First-principles data

Compound	Symmetry	Case	Method	Volume per atom [Å3/atom]	measured
Ni₄Mg₃In₅ intermetallic	#215	-	PBEsol	18.8	-
K₂TaSCl₅	#107	-	r2SCAN	27.3	-
calcium zinc oxide (CaZn₂O₃)	#71	-	r2SCAN	11.6	-
palladium indium sulfide (Pd₃In₂S₂)	#166	-	r²SCAN+D3(BJ)	18.5	-
indium gallium oxide (In₃GaO₆)	#146	-	r²SCAN+rVV10	11.8	-
Cr3Si-type Mo₃Sn	-	ε_biax = -1.6% in the (110) plane	HISS	15.8	-
Be₂SbN₃	#36	-	PBEsol	9.6	-
MgZrCo intermetallic	#63	external pressure of 9 GPa	HSE06	16.6	-
Cd5Sn3Se8	R-3m	-3% biaxial strain in the (0001) plane	HSE06	23.8	-
rubidium lead antimonide (Rb₂PbSb₂)	#72	-	HSE06	45.6	-
vanadium(V) oxide	#43	-	r2SCAN	20.0	V2O5 (Pmmn): volume 12.65 Å³/atom (diffraction)
ZrTi3O2S2	P3m1	-	optB88-vdW	13.0	-